Crystal, Symmetry, System, Theory, Result, expt.
BiGaMn6, "P-6m2, No. 187", uniaxial strain ∥ [0001]: -0.8%, GGA-PBE, volume 13.5 Å³/atom, -
demicheleite-(Cl) (bismuth thiochloride), -, "(001) biaxial strain, ε = +3%", LDA, computed smallest direct gap 1.649 eV, unstrained BiSCl (Pnma): band gap 1.9 eV (powder)